Computed values

| compound | space group | system | theory | result | experimental value |
|---|---|---|---|---|---|
| NbBr4 | C2/m | - | PBE+D3 | volume 28.7 Å^3/atom | volume 28.93 Å³/atom (298 K, diffraction) |
| NaLuSi2O4(OH)4 | I-4 | - | r²SCAN+rVV10 | volume 9.0 Å^3/atom | - |
| antifluorite Sr2Si | - | - | HSE06 | theoretical smallest direct band-gap energy E_g,dir 0.75 eV | - |
| MgGa2GeN4 | I-42m | - | HSE06 | HSE06 bulk modulus 184 GPa; G_HSE06 102 GPa; Young's modulus calculated with HSE06 258 GPa | - |
| KSbSe2 | C2/c | - | HSEsol | heat of formation -0.76 eV/atom | - |
| K3AcBr6 | C2/m | - | r²SCAN0 | volume 42.1 Å^3/atom | - |
| Li3CuTiS4 | P63mc | - | r²SCAN+D4 | volume 18.5 Å^3/atom | - |
| Li2NbO3 | C2/m | - | r²SCAN+D4 | heat of formation -2.58 eV/atom | - |
| CrMnAs | R-3m | - | r²SCAN | maximum local magnetic moment 3.95 μB; magnetisation μ_0M 0.00 T; magnetic energy difference ΔE = E_other − E_FM (lowest-energy other order) -376 meV per magnetic atom | CrMnAs (Cu2Sb type, P4/nmm): ordered moment 3.14 μB (for Mn, M(II) site, mainly Mn) |
| Sb2AsS2 | C2/m | - | HSE06 | theoretical smallest direct band-gap energy E_g,dir 0.88 eV | - |
| LiCdBO3 | P-6 | - | r²SCAN | G 29.6 GPa; Young's modulus (Y) 81 GPa | - |
| Ba5Ta4S15 | C2/c | - | r²SCAN | volume 24.9 Å^3/atom | - |
| half-Heusler DyNiSb | - | - | PBE | volumetric mass density 8.88 g cm⁻³; energy relative to competing phases -119 meV per atom | - |
| Cu4Mg5S7 | P-3m1 | - | r²SCAN | volumetric mass density 3.84 g cm⁻³; energy relative to competing phases 40 meV per atom; cohesive energy per atom 3.89 eV/atom | - |
| BaSbO3 | R-3 | - | r²SCANh | heat of formation -2.19 eV/atom | - |
| CsRhSnO4 | Pmmn | - | r²SCAN+rVV10 | volume 16.7 Å^3/atom | - |
| CrO3 | Cm | - | HSE06 | theoretical bandgap energy 2.20 eV | CrO3 (Ama2): optical gap 2.0 eV (crystalline) |
| GdHfTa3C5 | R3m | - | r²SCAN | volumetric mass density 12.76 g cm⁻³; energy relative to competing phases -9 meV per atom; cohesive energy per atom 7.97 eV/atom; density of states at the Fermi level 0.21 per eV per atom | - |
| Cr7WO12 | R-3 | - | r²SCAN+U | theoretical bandgap energy 2.11 eV | - |
| CePt2SiP | P4/nmm | - | PBE | net spin moment 0.00 μ_B/atom | - |
| Na4Au2O | I4/mmm | - | r²SCAN | heat of formation -0.69 eV/atom | - |
| Cd2MnUO6 | C2/c | - | PBE+U | net spin moment 0.00 μ_B/atom | - |
| AuAlTe2 | Ibam | - | an optimally tuned hybrid (PBE-based, with a spin-orbit correction) | min. direct gap minus E_g (optimally tuned hybrid DFT) 0.00 eV | - |
| UFe4Al8 | I4/mmm | - | r²SCAN | heat of formation -0.31 eV/atom | - |
| VCoP | Pnma | - | r²SCAN | volumetric mass density 6.85 g cm⁻³; energy relative to competing phases -165 meV per atom; cohesive energy per atom 5.10 eV/atom; density of states at the Fermi level 0.07 per eV per atom | - |
| Tm3AuO | Pm-3m | - | PBE | volume 19.8 Å^3/atom | - |
| Na6Si2O7 | C2/m | - | a learned potential, on a structure that the potential relaxed and DFT didn't | equilibrium volume V_0 from ML force field relaxation only (no DFT relaxation) 14.29 Å^3/atom; energy of formation ΔE_f from a machine-learned interatomic potential at the geometry optimized with that potential rather than DFT -2.402 eV/atom; energy relative to competing phases from a machine-learning potential, on a geometry optimized with the potential but not with DFT 96 meV per atom | Na6Si2O7 (phase not stated): formation enthalpy -3632 kJ/mol (298 K) |
| CsCl-type LuRh | - | - | PBE | volume 19.0 Å^3/atom | volume 18.50 Å³/atom (diffraction) |
| Co3Ni2Zn | P4/mmm | double counting: fixed, kelvin: 600 | PBEsol+DMFT at 600 K with a fixed double counting, paramagnetic | gap in the paramagnetic DMFT spectral function 0.0 eV; mass renormalisation factor within DMFT 2.2; Sommerfeld coefficient γ per formula unit from DMFT 61.4 mJ/(mol K²); largest PM-state long-lived site magnetic moment along one axis calculated with DMFT 0.9 μB; largest equal-time local moment ⟨m_z²⟩^(1/2) from dynamical mean-field theory (DMFT) 1.65 μB | - |
| V2FeC2 | Cmcm | - | r²SCAN | volumetric mass density 6.48 g cm⁻³; cohesive energy per atom 6.13 eV/atom; density of states at the Fermi level 0.438 per eV per atom | - |
| Cs2Cr2Cl5F | Cc | - | r²SCAN+U+rVV10 | volumetric mass density 3.60 g cm⁻³; energy relative to competing phases 20 meV per atom | - |
| Li7N2F | R-3m | - | PBE | net spin moment 0.00 μ_B/atom | - |